First-principles data

Calculations on Te5Tl2 (I4/m) with DFT (PBE) yield a compression modulus of 10 GPa. With PET-OMat-S (machine-learned potential), we obtain for Co3FeMnPd3 (Amm2) a compression modulus of 139 GPa. With PBEsol+D3(BJ), we obtain for rhombohedral CsGeBr3 (R3m) (remark: doubtful: this method may have relaxed the cell to another structure than the given one) a compression modulus of 30 GPa. Calculations on MoPt2W (Pm) with PET-MAD-S 1.6 (machine-learned potential) yield a compression modulus of 273 GPa. With PET-OMat-S (machine-learned potential), we obtain for Hf3Co3Ge2Si (P-62m) a compression modulus of 169 GPa. Calculations on half-Heusler BiLuNi with DFT (PBEsol) yield a compression modulus of 95 GPa. Calculations on zinc-blende boron phosphide with DFT (PBE) yield a compression modulus of 162 GPa. As measured, it has a bulk modulus of 174 GPa (zinc blende, powder, 300 K, XRD in diamond anvil cell). With MEAM (force field), we obtain for CoMnNi2 (P3m1) a compression modulus of 182 GPa. With GFN1-xTB (tight binding), we obtain for bcc niobium a compression modulus of 101 GPa. Experiment gives it a bulk modulus of 170 GPa (bcc). With DFT (PBE), we obtain for PtSi (Pm-3m) a compression modulus of 185 GPa. Calculations on Al2GaN6Sc3 (R3) with DFT (PBE) yield a compression modulus of 153 GPa. With SevenNet-l3i5 (machine-learned potential), we obtain for In4PSb3 (P-4m2) a compression modulus of 41 GPa. Calculations on CoFeNi (I4mm) with PET-OMat-S (machine-learned potential) yield a compression modulus of 170 GPa. Measurements on CoFeNi (alloy, Fm-3m) find a bulk modulus of 177 GPa (from single-crystal sound velocities). Calculations on AlGd3Ge (Pm-3m) with PET-OMat-S (machine-learned potential) yield a compression modulus of 56 GPa. With DFT (r2SCAN), we obtain for InN2Sc (Cm) a compression modulus of 142 GPa. Calculations on CGe4Si4Sn (R3m) with PET-MAD-S 1.6 (machine-learned potential) yield a compression modulus of 81 GPa.